Calculated properties

* GaLiO2 (space group R-3m, no. 166), temperature: 300: Boltzmann equation in PET-MAD, on a structure that the potential relaxed and DFT didn't mean phonon thermal conductivity κ_ph at 300 K from the Peierls-Boltzmann equation with a learned interatomic potential 9.91 W m-1 K-1, phonon thermal conductivity in the direction of highest conductivity at 300 K from Boltzmann transport calculations with an ML potential 12.03 W m-1 K-1, LTC in the most thermally resistive direction at 300 K from the phonon Boltzmann equation with MLIP force constants 5.65 W m-1 K-1, κ_L anisotropy (max/min) at 300 K from the phonon BTE with an ML potential 2.13, directionally averaged lattice thermal conductivity κ_L of the isotopically pure crystal at 300 K from the phonon BTE with an ML potential 10.02 W m-1 K-1, average phonon linewidth-to-frequency ratio at 300 K from the Boltzmann transport equation with a machine-learned interatomic potential 3.80 % [measured: GaLiO2 (Pna21): thermal conductivity 17 W/(m K) (single crystal, 295 K, 3-omega)]
* ZnTiN2 (space group P3m1), (01-12) surface: r²SCAN surface energy per unit area 1.40 J/m2
* Ni4SiTe2 (space group R-3m), (0001) surface, no spin: r²SCAN surface energy per unit area 0.10 J/m2
* BiFeNaNbO6 (space group R3, no. 146): r2SCAN+U formation energy -2.15 eV per atom
* CaRh3Ga2 (space group P6/mmm): phonons alone in r2SCAN, at 300 K electron λ_mfp (300 K, r2SCAN) 7.0 nm
* spinel Ga2O4Zn (space group Fd-3m, no. 227): HSE06 calculated band-gap energy 4.40 eV
* AlGe3O8(010) surface (space group Cmmm, no. 65): r2SCAN+rVV10 surface energy per unit area 1.42 J/m2
* BiO2SSb(130) surface (space group Cmc21, no. 36): r²SCAN ionization potential (IP) 5.52 eV
* H2Mg (space group P42/mnm, no. 136), temperature: 300: Boltzmann equation in PET-MAD, on a structure that the potential relaxed and DFT didn't wave-like tunneling fraction of κ_L at 300 K from the Boltzmann transport equation with a machine learning potential 0.30 %, 4-phonon scattering normalised by total scattering for heat-transporting modes at 300 K (phonon Boltzmann equation, MLFF) 7.6 %, Λ at κ_cum/κ_L = 0.5 (MLP-based phonon BTE, 300 K) 38.8 nm, 300 K lattice thermal conductivity (LTC) along a from the Peierls–Boltzmann equation using a machine-learned potential 32.29 W m-1 K-1, MLIP-BTE κ_l ∥ b at 300 K 32.29 W m-1 K-1, κ_L,c(300 K) from MLIP + phonon BTE 45.03 W m-1 K-1
* BH4Pd5 (space group I4/m, no. 87): r²SCAN magnetic moment 0.00 μ_B/atom
* HgIn2Te4 (space group P-42c), temperature: 300: r2SCAN+rVV10 phonon thermal conductivity along the c axis at 300 K from r2SCAN Boltzmann transport calculations 1.31 W m-1 K-1
* CuAu-ordered Ga0.5Al0.5N, temperature: 300, grain: 20, mass of: Al, mass: 69.7: Boltzmann equation in r2SCAN, with Al's mass set to 69.7 orientationally averaged lattice thermal conductivity κ_lat with boundary scattering in 20 nm grains and the mass of one element changed (r²SCAN-BTE, T = 300 K) 22.53 W m-1 K-1
* RbInAs4 (space group C2), temperature: 600, bands: hse06, carriers: electrons, doping: 19: phonons at Γ and the response to a field (r2SCAN+rVV10) relative permittivity ε_r (static, AMSET input) 11.0, effective polar-optical-phonon (POP) energy 12 meV
* Mg2Zn2RuMo5N10 (space group P63/mmc): r²SCAN (remark: the magnetic order is undecided) magnetic moment 0.04 μ_B/atom
* NF3 (space group I-43d), (211) surface: r2SCAN+rVV10 surface energy per unit area 0.07 J/m2
* CaMgNi4 (space group F-43m, no. 216): r²SCAN maximum local magnetic moment 0.39 μB, μ_0M 0.19 T, magnitude of the spin polarization at the Fermi level 46 %, min(E_non-FM) − E_FM 9 meV per magnetic atom